According to GGA-PBEsol, zircon-type LuPO4 [I41/amd] (at 5 GPa) has a lattice parameter a of 6.713 Å, a lattice constant c of 5.917 Å, a density of 6.723 g/cm^3, an avg. NN distance r_NN of 1.653 Å, a minimum first-shell distance around O of 1.541 Å and a longest O–X distance (X = first-shell neighbor) of 1.541 Å. In the lab, LuPO4 (I41/amd) at ambient pressure shows a density of 6.53 g/cm³. In the lab, LuPO4 (xenotime, I41/amd) at ambient pressure shows a = 6.783, c = 5.947 Å.
At the GGA-PBEsol level, antifluorite K2O (-1.6% uniaxial deformation along [111]) shows a cell volume per atom of 21.2 Å^3/atom. When unstrained K2O (Fm-3m) is measured, the volume is 22.22 Å³/atom (diffraction).
According to r²SCAN, ordered Sn0.75Si0.25O2 [R-3] (+3% uniaxial deformation along [11-20]) has an electron band mass of 0.20 m₀.
At the GGA-PBEsol level, MnFeCo2Ni4 [Pmm2] (+2% uniaxial strain along [100]) shows a net magnetic moment μ of 1.43 μB/atom.
According to GGA-PBEsol, PdSe [P42/mmc] has a density of states N(E) averaged over approximately E_F ± 0.2 eV of 0.353 states/eV per atom, an average Fermi velocity of 2.448 10⁵ m/s, a shear modulus (VRH average) of 11.92 GPa, a VRH Young's modulus of 34.24 GPa, an elastic stiffness coefficient c11 of 112.8 GPa and an elastic stiffness coefficient c12 of 51.64 GPa.
At the GGA-PBEsol level, SnWO5 [Pmc21] (lattice parameters set to TiWO5 values) shows a calculated energy gap of 2.47 eV.
At the PBE0@PBE level, Rb2PtF6 [P-3m1] ([11-20]–[1-100] shear strain: +2.25%) shows a calculated lowest direct band-gap energy E_dir of 5.507 eV.
According to r2SCAN+D3(BJ), ordered PtS0.25SeTe0.75 [Pm] ([010]–[001] shear strain: +3.6%) (remark: doubtful) has a density of states N(E) averaged over approximately E_F ± 0.4 eV of 0.258 states/eV per atom.
At the GGA-PBEsol level, ordered Mg0.5Zn0.5O [P4mm] (+0.75% uniaxial deformation along [001]) shows a strain energy E_s of 0.284 meV/atom and a uniaxial stress (tension positive) of 1.425 GPa.
According to GFN1-xTB (tight binding), a sheet of WS2 has a calculated energy gap of 2.16 eV.
According to MACE-MPA-0 (machine-learned potential), VNbS4 [P-6m2] (remark: doubtful: it includes the strain energy of another functional's geometry) has a ΔH_f of -0.91 eV atom⁻¹.
At the LDA level, Ba2ScGaO4F2 [I4/mmm] (+1% (110) biaxial strain) shows a cell volume per atom of 13.2 Å^3/atom.
According to HSEsol, BaFe2TiO6 [R3] (+1% uniaxial deformation along [0001]) has a calculated energy gap of 3.00 eV.
According to LDA, Cs2Se3 [Cmc21] has an electron band mass of 0.47 m₀.
At the PBE+D3 level, Sn3Si2C3 [Pm] shows a density of states N(E) averaged over approximately E_F ± 0.2 eV of 0.060 states/eV per atom.
At the GW (G0W0 from PBE) level, YScGaN3 [P3m1] (-2.4% (0001) biaxial strain) shows a calculated energy gap of 1.40 eV.
According to GGA-PBEsol, BiVTe4 [P2/m] has a minimum first-shell distance around Te of 2.657 Å and a longest Te–X distance (X = first-shell neighbor) of 2.704 Å.
According to GGA-PBE, CaPbTi2O6 [P4/mmm] has a lattice parameter a of 3.925 Å, a lattice constant c of 7.863 Å, a density of 6.018 g/cm^3 and an avg. NN distance r_NN of 2.112 Å.
According to PBE+D3(BJ), WSnS4 [P2/m] has a density of 5.815 g/cm^3, an avg. NN distance r_NN of 2.437 Å, a lattice parameter a of 5.486 Å, a unit-cell edge length b of 3.433 Å, a lattice constant c of 6.539 Å and a lattice angle β of the conventional cell of 92.66 deg.
According to PET-MAD-S 1.6 (machine-learned potential), Nb5P6 [P63/mcm] (-1.5% (0001) biaxial strain) has a strain energy E_s of 4.676 meV/atom and an average in-plane stress (tensile positive) of -3.029 GPa.
According to GFN1-xTB (tight binding), ScB5P6 [Amm2] has a cell volume per atom of 15.4 Å^3/atom.
At the PBE+U level, GdSmNi4B4 [P4/mmm] shows a ΔH_f of -0.38 eV atom⁻¹.
At the GGA-PBE level, LaYTa2O8 [C2] shows a cell volume per atom of 13.3 Å^3/atom.
According to PBE+U, EuNi9As5 [P63/mmc] has a ΔH_f of -0.43 eV atom⁻¹.
At the r²SCAN level, NaMoSO [R3m] (+1% (0001) biaxial strain) shows a cell volume per atom of 13.8 Å^3/atom.
According to GGA-PBE, MnFeCr4S8 [F-43m] (-3% uniaxial deformation along [110]) (remark: not the ground state) has a net magnetic moment μ of 1.46 μB/atom.
At the HSE06@PBE level, ordered Sn0.5Ge0.5Se2 [I-4] (-0.75% (001) biaxial strain) shows a calculated energy gap of 2.17 eV.
At the LAK level, PdIn [Pm-3m] (+3% biaxial strain in the (001) plane) shows a density of states N(E) averaged over approximately E_F ± 0.2 eV of 0.340 states/eV per atom, a strain energy E_s of 8.108 meV/atom and an average in-plane stress (tensile positive) of 2.421 GPa.
According to GGA-PBEsol, AlB2-type ThAl2 (-1.2% uniaxial deformation along [0001]) has a cell volume per atom of 22.7 Å^3/atom. As measured, unstrained ThAl2 (P6/mmm) has a volume of 23.13 Å³/atom (diffraction).
At the HSE level, a sheet of ordered Mo0.5W0.5S2 (biaxially strained in plane by +6%) shows a calculated energy gap of 1.11 eV.
At the GGA-PBEsol level, ordered Ba0.5Sr0.5Ti0.5Zr0.5O3 [F-43m] (-1.6% (001) biaxial strain) shows a cell volume per atom of 12.9 Å^3/atom.
According to PET-MAD-S 1.6 (machine-learned potential), β-NiZn [Pm-3m] has a shear modulus (VRH average) of 38.69 GPa, a VRH Young's modulus of 107.0 GPa, an elastic stiffness coefficient c11 of 155.6 GPa, an elastic stiffness coefficient c12 of 150.9 GPa, an elastic stiffness coefficient c44 of 117.8 GPa and a Poisson's ratio from the Hill-averaged bulk and shear moduli of 0.383.